Calculated properties

DFT (r2SCAN) predicts that BaSeF₆ [R3̄m, #166] has a cell volume per atom of 15 Å³/atom.

DFT (r2SCAN) gives TaSbO₄ [Pc, #7] a cell volume per atom of 14 Å³/atom. Experimentally, TaSbO4 (Pnna) has a volume of 13.37 Å³/atom (diffraction).

DFT (r2SCAN) gives NiIn5 [Pmma] a cell volume per atom of 22 Å³/atom.

r2SCAN+rVV10 predicts that La₂Te [Cmcm, #63] has a cell volume per atom of 33 Å³/atom.

DFT (r2SCAN) gives ordered Hf₀.₇₅Zr₀.₂₅As [P3m1, #156] a cell volume per atom of 20 Å³/atom.

r2SCAN+rVV10 predicts that ErK₃Cl₆ [P2₁/c, #14] has a cell volume per atom of 29 Å³/atom. Experiment gives it a volume of 29.79 Å³/atom (diffraction).

DFT (r2SCAN) gives ZrPdCu4 [F-43m] a cell volume per atom of 13 Å³/atom.

r2SCAN+rVV10 predicts that PuU₃Rb₄S₁₂ [Im3̄m, #229] has a cell volume per atom of 28 Å³/atom.

DFT (r2SCAN) predicts that Al₅CuNiBa [Imm2, #44] has a cell volume per atom of 18 Å³/atom.

DFT (r2SCAN) predicts that PtPdHfMg [F4̄3m, #216] has a cell volume per atom of 17 Å³/atom.

r2SCAN+U gives K₃PuP₂O₈ [P2₁/m, #11] a cell volume per atom of 14 Å³/atom.

r2SCAN+U gives Mn₂RbCs₂F₇ [I4/mmm, #139] a cell volume per atom of 18 Å³/atom.

DFT (r2SCAN) predicts that MgPd5Bi [P4/mmm] has a cell volume per atom of 17 Å³/atom.

DFT (r2SCAN) predicts that LiAc(SO4)2 [P-3m1] has a cell volume per atom of 13 Å³/atom.

DFT (r2SCAN) predicts that Ga₂AuRh₄Ni [P4/mmm, #123] has a cell volume per atom of 14 Å³/atom.

DFT (r2SCAN) predicts that AuZr₆Sb₂ [P6̄2m, #189] has a cell volume per atom of 22 Å³/atom.

r2SCAN+rVV10 predicts that C27H29NO6S [P1] has a cell volume per atom of 9 Å³/atom.

r2SCAN+rVV10 predicts that PuCdCsSe₃ [Cmcm, #63] has a cell volume per atom of 32 Å³/atom.

DFT (r2SCAN) gives Na2CuAlAs2 [Ibam] a cell volume per atom of 20 Å³/atom.

DFT (r2SCAN) gives Rh₆Nb₃Zr [P2₁/m, #11] a cell volume per atom of 16 Å³/atom.

r2SCAN+rVV10 gives InSr₂LiI₆ [R3, #146] a cell volume per atom of 42 Å³/atom.

DFT (r2SCAN) predicts that CuTiP [Pnma, #62] has a cell volume per atom of 13 Å³/atom.

r2SCAN+rVV10 gives ZrMnCsS₃ [Cmcm, #63] a cell volume per atom of 25 Å³/atom.

r2SCAN+rVV10 predicts that K₂TeBr₂Cl₄ [I4/m, #87] has a cell volume per atom of 30 Å³/atom.